Simulation summary

An atomically thin sheet of CuTe (isotropic in-plane strain of +1.5%) was studied in GGA-PBE, where its mean distance to the closest neighbouring atom equals 2.623 angstrom, its thickness t measured between outermost atomic centres equals 3.780 angstrom, its minimum first-shell distance around Te equals 2.623 angstrom and its longest Te bond length in the first coordination shell equals 2.711 angstrom.
Within rev-vdW-DF2, ordered GeSe<sub>0.75</sub>Te<sub>0.25</sub> [#6] is found to have an electron effective mass m* of 0.23 m0.
Within PBE+D3(BJ), CdI2-type MgI2 [P-3m1] (+2% biaxial strain in the (0001) plane, other dimensions held) is found to have a mean distance to the closest neighbouring atom of 2.936 angstrom, a minimum first-shell distance around I of 2.936 angstrom and a longest I bond length in the first coordination shell of 2.936 angstrom.
Within LDA, YGa<sub>3</sub>N<sub>4</sub> [#65] (at the lattice parameters of YSc<sub>3</sub>N<sub>4</sub>) (remark: doubtful) is found to have a density of states N(E) averaged over approximately E<sub>F</sub> ± 0.2 eV of 0.133 states/eV per atom.
Within HSE06@PBE, BaSrZr<sub>2</sub>O<sub>6</sub> [#44] is found to have a computed minimum direct energy gap of 5.506 eV.
SnZn<sub>4</sub>O<sub>5</sub> [#160] was studied in SevenNet-0 (machine-learned potential), where its elastic constant C<sub>11</sub> equals 110.4 GPa, its elastic constant C<sub>12</sub> equals 111.8 GPa, its elastic constant C<sub>13</sub> equals 60.37 GPa, its elastic constant C<sub>33</sub> equals 177.4 GPa and its elastic constant C<sub>44</sub> equals -66.61 GPa.
YSc<sub>6</sub>GaN<sub>8</sub> [#12] was studied in GGA-PBE, where its average Ga-site bond length (6 nearest neighbors) equals 2.248 angstrom.
Within PET-OMat-S (machine-learned potential), CsO [#189] is found to have a mean atomic volume of 26.6 Å3/atom. In the lab, CsO (Immm) shows a volume of 26.11 Å³/atom (diffraction).
Within SevenNet-l3i5 (machine-learned potential), TiNbVN<sub>3</sub> [#44] (under uniaxial strain of +1.5% in the [100] direction) is found to have an energy relative to the unstrained structure of 1.824 meV/atom and a longitudinal stress in uniaxial tension (+) or compression (−) of 3.971 GPa.
WNbS<sub>2</sub>Se<sub>2</sub> [#156] was studied in GGA-PBE, where its density of states N(E) averaged over approximately E<sub>F</sub> ± 0.2 eV equals 0.460 states/eV per atom.
Within LDA, Be3Cu [C2/m] (-2% biaxial strain in the (010) plane) is found to have a longest Cu bond length in the first coordination shell of 2.730 angstrom and a strain perpendicular to the (010) plane of 2.739 %.
Ti<sub>2</sub>TaNb<sub>3</sub>N<sub>6</sub> [#8] was studied in GGA-PBE, where its minimum first-shell distance around Ta equals 2.121 angstrom and its longest Ta bond length in the first coordination shell equals 2.215 angstrom.
Within GGA-PBEsol, ordered Cd<sub>0.5</sub>Zn<sub>0.5</sub>O [#115] (under biaxial strain of -1.2% in the (001) plane) is found to have a strain perpendicular to the (001) plane of 1.837 %.
Within PET-MAD-S 1.6 (machine-learned potential), Cd6S3SeTe2 [P3m1] (+4.5% biaxial strain in the (0001) plane, other dimensions held) is found to have an energy relative to the unstrained structure of 35.52 meV/atom and an average of the two in-plane principal stresses (tension taken as positive) of 3.921 GPa.
An atomically thin sheet of WNbS<sub>3</sub>Se (uniaxial strain ε<sub>yy</sub> = -1.5%, y in-plane and ⊥ shortest lattice vector) was studied in GGA-PBE, where its a-axis length equals 3.319 angstrom, its length of lattice vector b equals 5.651 angstrom, its mean distance to the closest neighbouring atom equals 2.448 angstrom, its thickness t measured between outermost atomic centres equals 3.293 angstrom, its minimum first-shell distance around Nb equals 2.450 angstrom and its longest Nb bond length in the first coordination shell equals 2.594 angstrom.
Ca<sub>3</sub>Au<sub>8</sub> [#229] was studied in r²SCAN, where its heat of formation equals -0.54 eV atom⁻¹.
AuAgAl4 [Cccm] was studied in GGA-PBEsol, where its mass density equals 6.647 g/cm³, its mean distance to the closest neighbouring atom equals 2.656 angstrom, its a-axis length equals 5.361 angstrom, its length of lattice vector b equals 8.687 angstrom, its unit-cell parameter c equals 8.856 angstrom and its average Ag-site bond length (10 nearest neighbors) equals 2.716 angstrom.
Within GGA-PBEsol, Ti4MoN5 [R-3m] (-1.5% uniaxial strain along [0001]) is found to have an a-axis length of 2.983 angstrom, a unit-cell parameter c of 36.40 angstrom, a mass density of 6.348 g/cm³, a mean distance to the closest neighbouring atom of 2.098 angstrom, a minimum first-shell distance around N of 2.089 angstrom and a longest N bond length in the first coordination shell of 2.154 angstrom.
PtGeO2 [P4mm] was studied in GGA-PBE (remark: doubtful), where its electron effective mass m* equals 0.39 m0.
SiO<sub>2</sub> [#119] (under biaxial strain of -1.5% in the (100) plane) was studied in PET-OMat-S+D3(BJ) (machine-learned potential), where its mean atomic volume equals 20.8 Å3/atom. As measured, unstrained SiO2 (P3121) has a volume of 12.58 Å³/atom (diffraction).
GaAl5As6 [Pmm2] was studied in GGA-PBEsol, where its a-axis length equals 4.019 angstrom, its length of lattice vector b equals 12.06 angstrom, its unit-cell parameter c equals 5.668 angstrom, its mass density equals 3.955 g/cm³ and its mean distance to the closest neighbouring atom equals 2.458 angstrom.
Within LDA, Fe<sub>4</sub>Pt<sub>5</sub>Ni<sub>7</sub> [#115] is found to have a magnetic moment of 1.14 μ_B/atom.
Within GGA-PBE, SrPbTi<sub>2</sub>O<sub>6</sub> [#25] is found to have a lowest optical phonon frequency at Γ (imaginary shown as negative) of 74.55 1/cm, a mean clamped-ion dielectric constant of 5.387 and a long-wavelength refractive index n<sub>∞</sub> averaged over polarisation directions of 2.321. In experiments on Pb0.5Sr0.5TiO3 (alloy), the refractive index is 2.27 (film, at 532 nm).
Within GGA-PBE, SrHfO<sub>3</sub> [#63] (+1% axial strain along [100] at fixed cross-section) (remark: doubtful) is found to have a m<sub>h</sub>* (harmonic average over directions) of 1.814 m0.